Computed values

* VCo [P2/m]: r2SCAN average distance from the Co site to its first coordination shell 2.562 angstrom
* Cr2Fe3CoGa2C2 [Fmmm]: PBEsol bulk elastic modulus 225 GPa
* Ga4Te3Se [P3m1], P = 1.5 GPa: HSE06+D3(BJ) theoretical E_gap 0.7 eV
* Ba2ScO3F [P4/nmm], lattice fixed to that of Ba2YO3F: r2SCAN (remark: without LO-TO splitting) highest optical phonon frequency at Γ 596 cm^-1
* CrB-type scandium monosilicide, uniaxially strained by -3% along [010]: TPSS density of electronic states g(E) within roughly 0.2 eV on either side of the Fermi level 0.519 states/eV per atom, ⟨vF⟩ 4.333 10⁵ m/s
* InAlPAs [R3m], +1% biaxial strain in the (0001) plane: HSE06 theoretical E_gap 2.0 eV
* SrNbNO2 [P4mm], +3% shear strain between [100] and [001]: HSE06 theoretical E_gap 3.0 eV; vs measured: unstrained SrNbNO2 (alloy, I4/mcm): band gap = 1.9 eV (optical absorption edge)
* HgZnSTe [R3m]: MACE-MPA-0 (machine-learned potential) cell volume per atom 28 Å³/atom
* Fe2Pd [Cmmm]: EAM (force field) cell volume per atom 13 Å³/atom
* LaZnAl [Imm2], under biaxial strain of +2% in the (001) plane, other dimensions fixed: PBEsol frequency of the lowest Γ-point optical mode (negative values denote imaginary frequencies) 68.94 cm^-1
* Ag2Ga2S3Te [C2]: r²SCAN+D4 (remark: doubtful: it includes the strain energy of another functional's geometry) E_f -0.6 eV/atom
* TaAs [I41md], +1.5% uniaxial strain along [001], other dimensions held: AM05 frequency of the lowest Γ-point optical mode (negative values denote imaginary frequencies) 123.6 cm^-1
* GaSc3N4 [C2/m]: r2SCAN highest zone-center phonon frequency of the computed cell 658.7 cm^-1
* MgHgF4 [P4/mmm]: AK13 median energy of optical transitions 13.19 eV
* PdSnSb [F-43m]: r2SCAN theoretical density 8.199 g/cc, average distance from each atom to its closest neighbor 2.836 angstrom, a 6.550 angstrom, average distance from the Pd site to its 8 nearest neighbors 2.836 angstrom
* Sr2AgGa [Fm-3m]: PBEsol ΘD (elastic) 198.3 K
* LiAl3 [Cmmm]: r2SCAN bulk resistivity at room temperature 5 μΩ·cm
* V5Cr [P4/mmm]: HSE06 cell volume per atom 13 Å³/atom
* ZnZrPbO5 [P-1]: r2SCAN cell volume per atom 13 Å³/atom
* half-Heusler ScAuSn [F-43m], -3% uniaxial strain along [001], other dimensions held: PET-OMat-S (machine-learned potential) ΔE vs. the undeformed cell 8.546 meV/atom, uniaxial stress σ (positive in tension) -4.128 GPa
* CaZrBi2 [R-3m], uniaxially strained by +1.2% along [1-100]: PET-OMat-S (machine-learned potential) (remark: without LO-TO splitting) highest optical phonon frequency at Γ 172 cm^-1
* MgCdZnSe3 [Imm2]: rev-vdW-DF2 theoretical Eg^dir 1.192 eV
* rhombohedral lanthanum orthoferrite [R-3c]: vdW-DF-cx density of electronic states g(E) within roughly 0.2 eV on either side of the Fermi level 0.535 states/eV per atom, electron spin polarization in an energy window around EF -64.49 %, largest local spin magnetic moment μ_spin 2.543 Bohr magnetons; vs measured: LaFeO3 (Pnma): ordered moment = 4.6 μB (for Fe)
* Na2La2Se3S [Cm]: r²SCAN+D3(BJ)-ATM (remark: doubtful: it includes the strain energy of another functional's geometry) E_f -2.1 eV/atom
* LuScV2O8 [I-4m2]: AM05 effective mass of electrons 1.08 m_e
* SrBiAsO6 [P312], biaxial ε∥ = -2.4%, (0001) plane: HSE06 theoretical Eg^dir 3.905 eV, ΔE vs. the undeformed cell 15.98 meV/atom, average in-plane stress (σxx + σyy)/2 (tensile > 0) -7.687 GPa
* AgLiCdSiS4 [I-4]: r2SCAN direction-averaged hole mass mh (harmonic mean) 1.137 m_e
* LaCu4Pd [F-43m]: PBEsol bulk elastic modulus 124 GPa
* Na2CuAsSe4 [I-42m]: r2SCAN cell volume per atom 26 Å³/atom
* InAl3Sb2P2 [P3m1]: PET-MAD-S 1.6 (machine-learned potential) (remark: without LO-TO splitting) highest optical phonon frequency at Γ 427 cm^-1
* CaScCu2Ge2 [P-3m1]: r2SCAN theoretical density 5.434 g/cc, average distance from each atom to its closest neighbor 2.617 angstrom, a 4.210 angstrom, cell parameter along the c axis 7.114 angstrom, average distance from the Ge site to its 10 nearest neighbors 2.832 angstrom
* LaY3PSbBi2 [Pm]: optB88-vdW (remark: doubtful: it includes the strain energy of another functional's geometry) E_f -1.2 eV/atom